GaInAg2Te4 [I-42m] by DFT-HSE06 → cell length a 6.285 angstrom, c lattice constant 13.15 angstrom, density 5.823 g cm⁻³, average nearest-neighbor distance ⟨dNN⟩ 2.710 angstrom, shortest nearest-neighbor distance 2.654 angstrom
SnAg2MgS4 [P-42m] by DFT-HSE06 → cell length a 5.662 angstrom, c lattice constant 6.006 angstrom
zircon-type lutetium orthovanadate [I4_1/amd], substitutional sodium on the vanadium site (Na_V), 1 in 6 by DFT-HSE06 → cell length a 7.141 angstrom, c lattice constant 6.261 angstrom, ⟨d⟩ from the doped site to its 4 NNs 2.095 angstrom, ΔV/V (per-atom volumes) 3.846 %
Pd2Ti [I4/mmm], substitutional arsenic on the palladium site (As_Pd), 1 in 18 by DFT-r2SCAN → cell length a 3.278 angstrom, c lattice constant 8.512 angstrom, ⟨d⟩ from the doped site to its 14 NNs 2.913 angstrom, ΔV/V (per-atom volumes) 0.100 %
Mo2SSe3, isolated sheet by DFT-r2SCAN → cell length a 3.284 angstrom, unit-cell parameter b 5.685 angstrom, distance between the outermost atomic planes 3.361 angstrom
disilicon dinitride oxide [Cmc2_1] by DFT-HSE06 → cell length a 8.888 angstrom, unit-cell parameter b 5.507 angstrom, c lattice constant 4.858 angstrom [observed: a = 8.871, b = 5.491, c = 4.85 Å (diffraction, on the paper's own axes)]
Pt3Mo [Pmmm] by DFT-r2SCAN → cell length a 2.769 angstrom, unit-cell parameter b 3.970 angstrom, c lattice constant 5.524 angstrom, density 18.63 g cm⁻³, average nearest-neighbor distance ⟨dNN⟩ 2.716 angstrom, shortest nearest-neighbor distance 2.671 angstrom
MoSc3N4 [P2/c], substitutional sulfur on the nitrogen site (S_N) (next to 1 Mo and 5 Sc), 1 in 16 by DFT-r2SCAN → cell length a 5.527 angstrom, unit-cell parameter b 6.346 angstrom, c lattice constant 5.450 angstrom, ⟨d⟩ from the doped site to its 6 NNs 2.416 angstrom, ΔV/V (per-atom volumes) 4.129 %
TlCuZrSe3 [Cmcm] by DFT-r2SCAN → cell length a 3.873 angstrom, unit-cell parameter b 14.69 angstrom, c lattice constant 10.18 angstrom [observed: a = 3.847, b = 14.381, c = 10.15 Å (single crystal, single-crystal X-ray diffraction, on the paper's own axes)]
Zn2Ca2Sr [P4/mbm], substitutional cadmium on the calcium site (Cd_Ca), 6.25% Cd by DFT-r2SCAN → cell length a 8.107 angstrom, c lattice constant 4.587 angstrom, ⟨d⟩ from the doped site to its 11 NNs 3.476 angstrom, ΔV/V (per-atom volumes) -1.317 %
Al7InP2As6 [Pm], substitutional cadmium on the aluminum site (Cd_Al) (site 6 of 7), 1 in 14 by DFT-r2SCAN → cell length a 6.968 angstrom, unit-cell parameter b 4.022 angstrom, c lattice constant 13.43 angstrom, ⟨d⟩ from the doped site to its 4 NNs 2.612 angstrom, ΔV/V (per-atom volumes) 1.186 %
ZnFr4P2 [R-3m], substitutional silicon on the phosphorus site (Si_P), 1 in 8 by DFT-r2SCAN → cell length a 6.316 angstrom, c lattice constant 28.00 angstrom, average distance from the dopant site to its nearest neighbor 2.308 angstrom, ΔV/V (per-atom volumes) 1.498 %
In1 Si1 Te3 [P-31m], In-site Er, 1 in every 6 substituted by rVV10 → cell length a 7.236 angstrom, c lattice constant 7.179 angstrom, ⟨d⟩ from the doped site to its 6 NNs 3.121 angstrom, ΔV/V (per-atom volumes) 0.699 %
Ta3TiMg3N8 [R-3m] by DFT-r2SCAN → cell length a 6.097 angstrom, c lattice constant 15.23 angstrom
ScAuIn5 [P4/mmm] by DFT-r2SCAN → cell length a 4.726 angstrom, c lattice constant 7.335 angstrom
Cu2Ga2Se3Te [C2], In substituting for Ga, 1 in 8 by DFT-r2SCAN → cell length a 12.72 angstrom, unit-cell parameter b 5.736 angstrom, c lattice constant 5.748 angstrom, ⟨d⟩ from the doped site to its 4 NNs 2.641 angstrom, ΔV/V (per-atom volumes) 1.494 %